DFT results

According to LMBJ, La3Au3Sb4 (I-43d) has a calculated direct band gap of 0.766 eV. Measurements on it find a smallest direct gap of 0.7 eV (polycrystal, optical reflectivity).
According to PBEsol, WCoNi<sub>2</sub>Ge<sub>2</sub> (P4mm, no. 99) (in the WPdNi<sub>2</sub>Ge<sub>2</sub> lattice) has a total magnetic moment per atom of 0.2 μB per atom.